First-principles data

- MnCd3S3Se [Amm2, No. 38]: HSE06 hybrid DFT me* 0.16 mₑ
- AuPTe [Cm, No. 8], uniaxial strain ε = +1.2% along [010]: DFT (PBEsol) total energy per atom referenced to zero strain 1.189 meV per atom, applied uniaxial stress (σ > 0 for tension) 1.402 GPa
- PdPu [Pnma, No. 62]: r2SCAN meta-GGA density of electronic states g(E) within roughly 0.2 eV on either side of the Fermi level 1.560 states/eV per atom, spin polarisation of the electronic states near the Fermi level 68.89 %, maximum local spin moment 5.230 μ_B
- Sn3Au3NiIn2 [P3m1, No. 156]: r²SCAN+rVV10 volume per atom 22.3 Å³/atom
- C10H8I2N2Pt [C2/c, No. 15], pressure: 2 GPa: r²SCAN+D3(BJ)-ATM (remark: doubtful) me* 2.50 mₑ
- pyrite LiO2: WC volume per atom 9.2 Å³/atom; vs expt.: LiO2 (Fm-3m): volume 8.59 Å³/atom (diffraction)
- Pb2CdS2Se [Immm]: DFT-LDA (remark: doubtful: it includes the strain energy of another functional's geometry) configurational energy (Imm2 ordering taken as zero) 2.131 meV per atom
- CuPtW [I4mm, No. 107]: HSE06 hybrid DFT density of electronic states g(E) within roughly 0.2 eV on either side of the Fermi level 0.338 states/eV per atom, ⟨vF⟩ 6.355 10⁵ m/s